Calculated properties

compound  symmetry  system  theory  remark  volume [Å³/atom]  experiment
Ca₃MgCu₂ intermetallic  No. 123  -1% equibiaxial strain in (100)  LDA  -  22.7  -
ordered In₀.₅Ga₀.₅N  No. 115  10 GPa  PBEsol+D3(BJ)  -  12.6  -
AuCuHgGeS₄  No. 82  -  PET-OMAD-S (machine-learned potential)  -  20.7  -
scandium rhodium nickel boride (ScRh₂NiB)  No. 123  -  r2SCAN+rVV10  -  12.9  -
ScAuSn intermetallic  No. 186  -  GGA-PBEsol  -  20.9  ScAuSn (F-43m): volume 22.04 Å³/atom (diffraction)
CaAgZnSi2  I-4m2  +3% biaxial strain in the (001) plane  GGA-PBEsol  -  18.7  -
hafnium zirconium tantalum nitride (HfZr₂TaN₄)  No. 156  -  HSE06  -  11.4  -
GaAlBP₃  No. 156  +0.75% equibiaxial strain in (0001)  rSCAN  -  17.8  -
hafnium tungsten vanadium nitride (HfW₄VN₆)  No. 156  -  r²SCAN  not the ground state; doubtful  10.1  -
gold silver antimonide (AuAg₄Sb)  No. 10  -  N12  -  18.2  -
PtCuZn₄ intermetallic  No. 12  -  r2SCAN+D3(BJ)-ATM  -  13.4  -
NbGa₃ intermetallic  No. 139  -  MACE-MPA-0 (machine-learned potential)  -  15.8  volume 15.65 Å³/atom (293 K, diffraction)
ReNCl₄  No. 79  4 GPa  rVV10  -  19.9  -
Ti₃Zn₂In intermetallic  No. 65  -  r²SCAN  -  16.7  -
platinum gold antimonide (Pt₆AuSb)  No. 225  -  PET-OMat-S (machine-learned potential)  -  16.5  -
TiRh₂Zn intermetallic  No. 225  -  revTPSS  -  13.6  -
Sr3InO  Pm-3m  +1% biaxial strain in the (001) plane  BEEF-vdW  -  29.3  -
Y₃Mg₂In intermetallic  No. 123  -  r²SCAN  -  27.2  -
CsMgBiBr6  P312  -  LAK  -  40.5  -
V₂NbFe intermetallic  No. 225  -  r²SCAN  -  13.3  -
KNa2Sb  Fm-3m  -  r²SCAN  -  29.0  -
ordered Mg₀.₂Cd₀.₈S₀.₄Se₀.₆  No. 44  +3% equibiaxial strain in (001)  PET-OMat-S (machine-learned potential)  -  28.1  -
H₅NBr₂  No. 44  -  HSE06+D3  -  16.2  -
Ru₃Ir intermetallic  No. 25  -  r²SCAN  -  13.7  -